Simulation summary

r²SCAN+rVV10 gives hexagonal Mn3Ge (P63/mmc, No. 194) a density of states within about 0.4 eV of the Fermi level of 0.627 states/eV per atom, a spin polarisation near the Fermi level of -22.85 % and a largest spin moment on one atom of 3.384 μB. In experiments on it, the ordered moment is 2.2 μB (hexagonal, breathing kagome, for Mn, 10 K, polarized neutron diffraction).
r²SCAN+rVV10 predicts that Ag replacing Cu in CuMnBr6 (C2/m, No. 12) (1 in 4) has a density of states within about 0.4 eV of the Fermi level of 0.409 states/eV per atom, a spin polarisation near the Fermi level of 10.86 %, a net spin moment of the cell of 14.01 μB and a largest spin moment on one atom of 3.215 μB.
GGA-PBEsol predicts that a neutral Cu interstitial in CuMnTe2 (P-4m2) (32-atom cell) has a density of states within about 0.4 eV of the Fermi level of 0.384 states/eV per atom, a spin polarisation near the Fermi level of 72.13 %, a net spin moment of the cell of 33 μB and a largest spin moment on one atom of 3.937 μB.
GGA-PBEsol gives a neutral Ni-site vacancy in UNi2P2 (I4/mmm, No. 139) (25-atom cell) a density of states within about 0.4 eV of the Fermi level of 1.327 states/eV per atom, a spin polarisation near the Fermi level of 43.32 %, a net spin moment of the cell of 8.034 μB and a largest spin moment on one atom of 1.494 μB.
GGA-PBEsol predicts that Ti substituting for Hf (16-fold site) in HfCr3 (C2/m) (1 in 9) has a density of states within about 0.4 eV of the Fermi level of 0.806 states/eV per atom.
mBEEF predicts that a neutral Si-site vacancy in TaTi5C4Si2 (P-3m1, No. 164) (48-atom cell) has a density of states within about 0.4 eV of the Fermi level of 0.361 states/eV per atom.
GGA-PBEsol predicts that a neutral In-on-Hf antisite (site 2 of 2) in Hf2InTe4 (P2/m) (28-atom cell) has a density of states within about 0.4 eV of the Fermi level of 0.355 states/eV per atom.
HSE06 hybrid DFT predicts that a neutral Ni-on-P antisite defect in HfNiP (Pnma, No. 62) (24-atom cell) has a density of states within about 0.4 eV of the Fermi level of 0.381 states/eV per atom.
r2SCAN meta-GGA predicts that LaNi4Cu (P-6m2, No. 187) has a density of states within about 0.4 eV of the Fermi level of 0.767 states/eV per atom, a spin polarisation near the Fermi level of -43.03 % and a largest spin moment on one atom of 0.335 μB.
AM05+U predicts that a neutral Ba-on-La antisite defect in BaLa2Mn2O7 (I4/mmm, No. 139) (24-atom cell) has a density of states within about 0.4 eV of the Fermi level of 0.091 states/eV per atom, a spin polarisation near the Fermi level of 99.95 %, a net spin moment of the cell of 15 μB and a largest spin moment on one atom of 3.855 μB.
OFR2 predicts that P replacing N in Zr4AlN2 (Cmcm, No. 63) (12.5% P) has a density of states within about 0.4 eV of the Fermi level of 0.429 states/eV per atom.
r2SCAN meta-GGA predicts that Al replacing Si (next to 5 Hf, 3 Pd and 1 Si) in Hf2PdSi2 (C2/m, No. 12) (1 in 12) has a density of states within about 0.4 eV of the Fermi level of 0.396 states/eV per atom.
vdW-DF-C09 gives CaCu4In (F-43m, No. 216) a density of states within about 0.4 eV of the Fermi level of 0.424 states/eV per atom.
OFR2 predicts that Nb2Fe3Co (R-3m, No. 166) has a density of states within about 0.4 eV of the Fermi level of 1.345 states/eV per atom, a spin polarisation near the Fermi level of -4.26 % and a largest spin moment on one atom of 1.753 μB.
HSE06 hybrid DFT predicts that a neutral O-site vacancy (site 1 of 3) in Ba3LaTi4O12 (P4/mmm, No. 123) (40-atom cell) has a density of states within about 0.4 eV of the Fermi level of 0.212 states/eV per atom.
DFT-LDA predicts that Zr3GeN (Cmcm) has a density of states within about 0.4 eV of the Fermi level of 0.484 states/eV per atom.